Simulation summary

formula	space group	system	observed	method	remark	result
In₂TiF₆	C2/m	shear strain of +1.5% between the [001] and [010] directions	-	SCAN+rVV10	-	computed smallest direct gap 1.858 eV
Ge3Sn11	R3m	-	-	rev-vdW-DF2	-	density of states within about 0.4 eV of the Fermi level 0.138 states/eV per atom
lithium aluminum oxide	P4₁2₁2	-	-	DFT-r2SCAN	without LO-TO splitting	top optical phonon 847 cm-1
Sc₂HfGa	P4/mmm	-	-	DFT-PBEsol	-	elastic constant C13 71.31 GPa; elastic constant C33 111.1 GPa; elastic constant C44 83.89 GPa; Drude plasma energy (mean over directions) 3.746 eV; Drude plasma energy (in the basal plane) 4.102 eV; Drude plasma energy (along c) 2.908 eV
Ca2AuAl7	P4mm	-	-	PET-OMAD-S (machine-learned potential)	-	volume 20.2 Å³/atom
Ba3BiO	Pm-3m	-	-	DFT-r2SCAN	-	volume 32.3 Å³/atom
Zn₄SSe₂Te	P4̄m2	-	-	PET-OMat-S (machine-learned potential)	-	bulk modulus 54 GPa
ZnIn₄N₄S	R3m	ε_biax = +2% in the (0001) plane, all other strains zero	-	DFT-HSE06	-	computed band gap 0.34 eV
ThSi2-type yttrium disilicide	-	uniaxial strain ∥ [100]: -3%	unstrained YSi2 (P6/mmm): volume = 17.71 Å³/atom (diffraction)	DFT-r2SCAN	-	volume 19.1 Å³/atom
CoSnCl₄F₂	P1̄	-	-	DFT-r2SCAN	doubtful	hole mass (harmonic mean over directions) 6.442 m_e
YbPt₂Si₂	I4/mmm	-	-	N12	-	density of states within about 0.2 eV of the Fermi level 0.579 states/eV per atom
Sr3W2O9	R-3m	-	-	DD-RSH-CAM	-	computed smallest direct gap 5.285 eV
stannite copper zinc germanium sulfide	I4̄2m	uniaxial strain ∥ [001]: +1.6%	-	DFT-HSE06	-	lowest optical phonon at the zone centre (negative if imaginary) 82.33 cm⁻¹
K₂BaPtO₄	I4̄m2	-	-	DFT-r2SCAN	without LO-TO splitting	top optical phonon 701 cm-1
Y₂RuSi₂	P4/mbm	-	-	DFT-PBEsol	-	density of states within about 0.2 eV of the Fermi level 0.569 states/eV per atom
In₂CuGa₃O₆	C2/m	+1.5% (001) biaxial strain	-	DFT (LDA)	-	density of states within about 0.4 eV of the Fermi level 0.217 states/eV per atom
TiRh₂	Cmmm	+1% (001) biaxial strain	-	PET-OMAD-S (machine-learned potential)	-	energy relative to the unstrained cell 2.505 meV/atom; mean in-plane stress, positive in tension 2.796 GPa
SrNiCuSi	R3m	lattice fixed to that of SrNiCuGa	-	DFT-PBEsol	-	phonon-limited resistivity at 300 K 16.4 μΩ cm
LaCu₄In	F4̄3m	ε_biax = +2% in the (001) plane, all other strains zero	-	DFT-PBEsol	-	energy relative to the unstrained cell 8.863 meV/atom; mean in-plane stress, positive in tension 4.159 GPa
PdPtCl₆	R3̄	-	-	PET-MAD-S 1.6 (machine-learned potential)	-	energy of formation -0.57 eV/atom
ZrNbAlC	P63mc	-	-	SevenNet-0 (machine-learned potential)	-	volume 16.1 Å³/atom
LiAlC	F4̄3m	-	-	DFT-PBEsol	-	volume 9.7 Å³/atom
CaClI	C2/m	uniaxial strain ∥ [001]: -1.5%	-	evGW0@r2SCAN	-	computed band gap 7.01 eV
Cd₂Sn₂AsSb₃	C2	uniaxial strain ∥ [100]: +1.5%	-	B3LYP+SOC	-	volume 35.3 Å³/atom